crystal & symmetry & case & measured & functional & remark & result \\
\hline
InAl4P5 & Cm & - & - & DFT-PBEsol & - & one-third of the trace of the high-frequency dielectric tensor 8.779; directionally averaged long-wavelength refractive index 2.963 \\
Fr$_{2}$CaCl$_{4}$ & I4/mmm & - & - & PBE0 & - & calculated direct band gap 6.871 eV \\
Zr$_{2}$CoSi$_{2}$ & Immm & - & - & DFT-HSE06 & - & density of states N(E) averaged over approximately E$_{F}$ ± 0.2 eV 0.385 states/eV per atom \\
magnesium hexafluorotitanate & Fm$\bar{3}$m & - & - & DFT-PBEsol & - & VRH Poisson's ratio 0.282; aggregate compressional wave velocity V$_{P}$ 7.081 km/s; aggregate shear-wave velocity V$_{S}$ 3.899 km/s; Θ$_{D}$ (elastic) 533.2 K \\
HfAg$_{5}$ & P4/mmm & - & - & DFT-r2SCAN & - & lowest zone-center optical phonon frequency (negative if imaginary) 53.71 cm⁻¹ \\
MgCdAl$_{4}$O$_{8}$ & F$\bar{4}$3m & - & - & r2SCAN+D3(BJ) & - & static k value 8.4 \\
LaEr$_{2}$In & P4/mmm & - & - & MACE-MPA-0 (machine-learned potential) & - & Voigt–Reuss–Hill shear modulus 27.72 GPa; E$_{VRH}$ 70.56 GPa; second-order elastic constant C$_{11}$ 86.11 GPa; second-order elastic constant C$_{12}$ 24.24 GPa; second-order elastic constant C$_{13}$ 42.41 GPa; second-order elastic constant C$_{33}$ 75.83 GPa \\
RuIn3 & P42/mnm & +2.4% uniaxial strain along [110] & - & MACE-MPA-0 (machine-learned potential) & - & lowest zone-center optical phonon frequency (negative if imaginary) 48.99 cm⁻¹ \\
AgCd2GaSe4 & I-42m & on the lattice of AgCd2InSe4 & unstrained AgCd2GaSe4 (Pmn21): band gap 1.7 eV (293 K, optical absorption edge) & rSCAN & - & calculated VBM–CBM gap 0.71 eV \\
cubic antiperovskite Ca₃AuN & - & uniaxial strain ∥ [001]: -1.2% & - & DFT-HSE06 & - & calculated VBM–CBM gap 0.00 eV \\
YAlSi & P$\bar{6}$m2 & - & - & r2SCAN+D3(BJ)-ATM & - & calculated VBM–CBM gap 0.00 eV \\
niobium & Im$\bar{3}$m & ε_[001] = -0.75%, uniaxial & - & GFN1-xTB (tight binding) & - & strain-induced change in total energy 0.163 meV/atom; uniaxial tensile stress (negative in compression) -0.644 GPa \\
ilmenite-type magnesium metagermanate & - & - & - & DFT-PBEsol & - & lowest zone-center optical phonon frequency (negative if imaginary) 197.3 cm⁻¹; Tr(κ$_{L}$)/3 at 300 K 15.40 W/mK; κ$_{L}$ (⊥ c, 300 K) 16.56 W/mK; c-axis phonon thermal conductivity κ$_{ph}$ at T = 300 K 13.10 W/mK; directionally averaged lattice thermal conductivity at 300 K without isotope scattering 15.79 W/mK \\
MnAu4 & I4/m & - & saturation moment per atom 0.83 μB (Ni4Mo type, extrapolated to 0 K) & DFT (LDA) & - & net magnetization 0.81 μB/atom \\
HfW & P4/nmm & - & - & DFT-r2SCAN & - & resistivity ρ at 300 K 52.8 μΩ cm \\
Ta4Ge3P & C2 & - & - & DFT-PBEsol & - & density of states N(E) averaged over approximately E$_{F}$ ± 0.4 eV 0.691 states/eV per atom; Voigt–Reuss–Hill shear modulus 66.58 GPa; E$_{VRH}$ 177.9 GPa; highest phonon frequency at q = 0 for the cell used in the calculation 365.2 cm⁻¹; VRH Poisson's ratio 0.336; aggregate compressional wave velocity V$_{P}$ 4.758 km/s \\
Ca2SiTe4 & I-42m & - & - & DFT-r2SCAN & - & ΔE$_{f}$ -0.95 eV per atom \\
Ti$_{2}$Sn & I4/mmm & at the lattice parameters of Hf$_{2}$Sn & - & DFT-PBEsol & - & lowest zone-center optical phonon frequency (negative if imaginary) 135.9 cm⁻¹ \\
Ti$_{4}$RhPd & P4/mmm & -3% (001) biaxial strain, out-of-plane dimension fixed & - & DFT-r2SCAN & - & mean nearest-neighbour distance 2.659 angstrom; shortest bond length from Pd to its first coordination sphere 2.686 angstrom; d$_{max}$ from Pd to its first coordination shell 3.391 angstrom \\
Sc2ZnSnO6 & R3 & - & - & DFT-r2SCAN & - & calculated direct band gap 3.784 eV \\
WNb$_{3}$C$_{4}$ & P$\bar{6}$m2 & - & - & DFT-r2SCAN & - & ΔE$_{f}$ -0.23 eV per atom \\
Ra$_{2}$ZnWO$_{6}$ & Fm$\bar{3}$m & - & - & DFT (LDA) & - & ΔE$_{f}$ -2.72 eV per atom \\
Sc$_{2}$GeS & R$\bar{3}$m & - & - & DFT-r2SCAN & - & ρλ perpendicular to the c-axis 31.06 10⁻¹⁶ Ω m²; ρλ along the c-axis 43.78 10⁻¹⁶ Ω m² \\
Pb$_{3}$Ta$_{2}$O$_{8}$ & R$\bar{3}$m & - & - & DFT-r2SCAN & - & V/N 16.2 Å3/atom \\
YScIn$_{2}$N$_{4}$ & P2/m & +2.4% (001) biaxial strain, out-of-plane dimension fixed & - & DFT-r2SCAN & - & strain-induced change in total energy 19.32 meV/atom; average in-plane stress (σ$_{xx}$ + σ$_{yy}$)/2 (tensile > 0) 9.879 GPa \\
Mg2SiTe2Se2 & Fmm2 & - & - & r2SCAN+D4 & - & one-third of the trace of the high-frequency dielectric tensor 5.265; directionally averaged long-wavelength refractive index 2.295 \\
LaCdZnAl$_{2}$ & I$\bar{4}$m2 & - & - & DFT-r2SCAN & - & density 5.694 g cm⁻³; mean nearest-neighbour distance 2.764 angstrom; cell length a 4.403 angstrom; c 11.15 angstrom; average Cd-site bond length (4 nearest neighbors) 2.669 angstrom \\
HfMnPtRh & F-43m & - & - & DFT-HSE06 & - & ΔE$_{f}$ -0.98 eV per atom \\
cadmium aluminate & P$\bar{4}$2m & - & - & DFT-PBEsol & - & lowest zone-center optical phonon frequency (negative if imaginary) 112.5 cm⁻¹; one-third of the trace of the high-frequency dielectric tensor 3.307; directionally averaged long-wavelength refractive index 1.819 \\
Nb$_{2}$Mo$_{4}$CuPt & Pmmm & - & - & DFT-PBEsol & - & V/N 15.3 Å3/atom \\
Tl$_{4}$Cu$_{3}$AgS$_{4}$ & I$\bar{4}$2m & - & - & r2SCAN+rVV10 & doubtful: the cell and its end members may not have kept one structure & formation energy referenced to the P4/nmm phases of TlCuS and TlAgS 20.64 meV/atom \\
CuAgHgGeS$_{4}$ & I$\bar{4}$ & - & - & DFT (LDA) & - & aggregate shear-wave velocity V$_{S}$ 2.007 km/s; Θ$_{D}$ (elastic) 246.8 K \\